DFT results

cubic perovskite RbCdF₃ was studied in GGA-PBEsol, where its mean atomic volume equals 17 Å^3/atom.

Zr₄MoN₄ (space group I4/m) (-1.5% biaxial strain in the (001) plane) was studied in GGA-PBEsol, where its mean atomic volume equals 12 Å^3/atom.

Within r²SCAN, AgNaZn₃O₄ (space group Cm) is found to have a mean atomic volume of 13 Å^3/atom.

Within r²SCAN, Ca2Bi2S7 (space group Imma) is found to have a mean atomic volume of 25 Å^3/atom.

LiIn₅S₄Se₄ (space group P4̄2m) was studied in SevenNet-0 (machine-learned potential), where its mean atomic volume equals 28 Å^3/atom.

Within GGA-PBEsol, RuIrNi₃Al₅ (space group P4mm) (+1% biaxial strain in the (001) plane) is found to have a mean atomic volume of 12 Å^3/atom.

Within MACE-MPA-0 (machine-learned potential), HfSiCSn (space group Pmm2) is found to have a mean atomic volume of 19 Å^3/atom.

Measurements on unstrained HfGeO4 (I41/a) find a volume of 10.34 Å³/atom (diffraction). Within r²SCAN+rVV10, HfGeO₄ (space group I4₁/a) (+2.4% biaxial strain in the (110) plane) is found to have a mean atomic volume of 11 Å^3/atom.